First-principles data

| crystal | symmetry | case | measured | functional | remark | result |
|---|---|---|---|---|---|---|
| CoRh₂NiAl₄ | I4mm | - | - | r2SCAN+rVV10 | - | DOS near EF (about ±0.2 eV) 0.422 states/eV per atom |
| MgHg4S5 | I-4m2 | - | - | GGA-PBEsol | - | enthalpy of formation -0.42 eV per atom |
| B2 MnPt | - | - | MnPt (P4/mmm): volume 14.66 Å³/atom (diffraction) | PET-OMat-S (machine-learned potential) | not the ground state | volume 15.2 A^3/atom |
| AsFeO₃ | R3m | sheared by +6.75% between the [11̄00] and [0001] axes | - | CHGNet 0.3.0 (machine-learned potential) | - | elastic strain energy 2.100 meV atom⁻¹; shear stress τ 0.629 GPa |
| T2-MgAl₂C₂ | - | - | - | r2SCAN meta-GGA | doubtful: it includes the strain energy of another functional's geometry | enthalpy of formation -0.25 eV per atom |
| LuGa₂AlO₆ | R3 | in the ScGa₂AlO₆ lattice | - | r2SCAN meta-GGA | - | calculated minimum vertical band gap 4.299 eV |
| WC-type MoN | P6̄m2 | biaxial ε∥ = +2.4%, (0001) plane | - | vdW-DF-cx | without LO-TO splitting | highest optical phonon frequency at Γ 484 cm-1 |
| GaS | R3m | - | GaS (P63/mmc): volume 21.57 Å³/atom (diffraction) | PBE+D3(BJ) | - | volume 21.4 A^3/atom |
| CdMnS₂ | R3m | - | - | PW91 | not the ground state | maximum local spin moment 4.228 Bohr magnetons |
| ScTaO4 | Pc | - | - | GGA-PBEsol | - | electron effective mass 1.22 mₑ |
| L12 Pt₃Ga | - | - | - | GGA-PBEsol | - | C44 112.4 GPa; νH 0.332; longitudinal sound velocity vl (polycrystalline) 4.511 km s⁻¹; vt (polycrystal) 2.261 km s⁻¹; Debye characteristic temperature from elastic data 308.1 K |
| Ni₇Si₄ | P6̄m2 | biaxial ε∥ = -1.5%, (0001) plane | - | GGA-PBEsol | - | length of lattice vector a 3.764 angstrom; lattice constant c 9.798 angstrom; theoretical density 7.226 g/cm³; average distance from each atom to its closest neighbor 2.279 angstrom; shortest Ni–neighbor distance in the first coordination shell 2.173 angstrom; longest Ni bond length in the first coordination shell 2.515 angstrom |
| monteponite (CdO) | - | at 8 gigapascals | CdO (Fm-3m) at ambient pressure: volume 12.95 Å³/atom (diffraction) | GGA-PBEsol | - | volume 12.4 A^3/atom |
| hexagonal WSi2 | P6422 | - | WSi2 (I4/mmm): highest zone-centre phonon 450 cm⁻¹ (film, Raman scattering) | GGA-PBE | without LO-TO splitting | highest optical phonon frequency at Γ 410 cm-1 |
| LaNi₂GaSi | I4mm | - | - | PET-OMat-S (machine-learned potential) | - | volume 17.1 A^3/atom |
| ordered GaP₀.₄As₀.₆ | Cm | +4.5% [100] uniaxial strain, lateral dimensions fixed | - | GGA-PBEsol | - | electron effective mass 0.04 mₑ |